When the (100) surface of In2GaNSb2 (space group I-4m2) (8.2 Å film) is calculated with PBE+D3, the density of states within about 0.2 eV of the Fermi level is 0.173 states/eV per atom.
We ran PW91 on C11b niobium disilicide (space group I4/mmm) and found that its volume is 15.0 Å³/atom. When NbSi2 (P6222) is measured, the volume is 14.60 Å³/atom (diffraction).
When a neutral Al vacancy (next to 2 As and 2 P) in Al3PAs2 (space group Imm2) (30-atom cell, from the pure elements) is calculated with vdW-DF2 (remark: doubtful: it includes the strain energy of another functional's geometry), the formation energy is 4.44 eV.
We ran LDA on ditantalum silicide (space group Ibam) (under -1% of biaxial strain in the (100) plane) and found that its lattice constant a is 6.032 Å, its lattice constant b is 6.153 Å and its lattice constant c is 4.959 Å.
We ran PBE+D3(BJ) on an ultrathin sheet of NbSbSe<sub>4</sub> (space group P2/m) (2 layers) and found that its density of states within about 0.2 eV of the Fermi level is 0.195 states/eV per atom.
We ran HSE06@PBE on the (11-20) surface of Cd2SSe (space group R3m) (4.3 Å film) and found that its ionization potential is 6.50 eV.
We ran PBE on orthorhombic zinc silicon nitride (space group Pna2<sub>1</sub>) and found that its volume is 10.6 Å³/atom.
We ran PBEsol on the (111) face of Pt<sub>3</sub>V (space group Pm-3m) (4.5 Å film) and found that its work function is 5.55 eV.
When an ultrathin sheet of InSSbTe<sub>2</sub> (space group R3m) (2 layers) is calculated with PBEsol+D3 (remark: doubtful), the electron affinity is 4.92 eV.
We ran LDA on the (110) face of GeIrNiSi (space group Pmm2) (9.1 Å film) and found that its work function is 5.07 eV.
We ran r2SCAN on Sn substituting for Ge (next to 4 Ge) in Ge2Si (space group I-4m2) (1 in 20) and found that its substitution energy is 0.34 eV.
We ran LDA on In<sub>Cd</sub> (site 1 of 2) in CdMgO<sub>4</sub>Zn<sub>2</sub> (space group Pm) (1 in 4) and found that its lattice constant a is 5.292 Å, its lattice constant b is 3.285 Å, its lattice constant c is 11.48 Å, its mean distance from the doped site to its 4 nearest neighbours is 2.075 Å and its change in volume per atom is 0.340 %.
We ran r2SCAN+D3(BJ)-ATM on V<sub>Au</sub><sup>0</sup> (site 2 of 2) in Au<sub>2</sub>S<sub>3</sub>Sn (space group Cc) (36-atom cell) and found that its net spin moment of the cell is 1 μB and its largest spin moment on one atom is 0.226 μB.
We ran PET-MAD-S 1.6+D3(BJ) (machine-learned potential) on an ultrathin sheet of Be<sub>2</sub>IP (space group R3m) (1 layer) and found that its formation energy is -0.29 eV/atom.
We ran r2SCAN on the (11-20) face of B4 magnesium selenide (6.3 Å film) and found that its mean distance to the nearest neighbour is 2.515 Å, its distance between the film's outermost nuclei is 4.450 Å and its shortest distance between two atoms is 2.491 Å.
We ran PBEsol on V<sub>Cu</sub><sup>0</sup> in AlCu<sub>2</sub>GaO<sub>4</sub> (space group P-3m1) (32-atom cell) and found that its mean outward shift of the defect site's first shell of neighbours is 0.044 Å and its largest shift of a host atom is 0.048 Å.
We ran r2SCAN on Ge<sub>Rh</sub><sup>0</sup> in rhodium monogermanide (space group Pnma) (32-atom cell) and found that its mean outward shift of the defect site's first shell of neighbours is 0.180 Å and its largest shift of a host atom is 0.306 Å.
When GeHfN<sub>4</sub>Sn<sub>2</sub> (space group Cm) is calculated with PBE (remark: doubtful: it includes the strain energy of another functional's geometry), the energy of mixing from SnGeN2 and SnHfN2 in the Ima2 structure is 0.267 meV/atom.
When the (001) face of Si<sub>6</sub>Ta<sub>2</sub>Ti (space group C222) (13.1 Å film) is calculated with PBEsol, the surface energy is 2.63 J/m2.
When the (001) face of cubic zirconium(IV) carbide (7.0 Å film) is calculated with PBEsol, the density of states within about 0.2 eV of the Fermi level is 0.194 states/eV per atom.
We ran SCAN on the (0001) face of hcp elemental cadmium (10.6 Å film) (remark: doubtful: the k-mesh, or the interpolation on it, may be too coarse) and found that its work function is 4.01 eV. In the lab, Cd (hcp, P63/mmc) shows a work function of 4.08 eV.
When the (110) surface of Ba2CaMoO6 (space group Fm-3m) (5.9 Å film) is calculated with r2SCAN, the ionization potential is 4.91 eV.
We ran PBE on Pb substituting for Al (next to 3 Al and 11 Li) in Li5Al4 (space group C2/m) (1 in 32) and found that its density of states within about 0.4 eV of the Fermi level is 0.164 states/eV per atom.
When C<sub>2</sub>Hf<sub>3</sub>N<sub>3</sub>SiZr<sub>3</sub> (space group Cm) is calculated with PBEsol, the shortest distance between two atoms is 2.179 Å.